Computed values

cubic Ba₄Ag₃Ge₂₀ [Pm-3n, #223]
functional: rev-vdW-DF2
cell volume per atom: 24.1 Å³ per atom
measured: volume 23.59 Å³/atom (diffraction)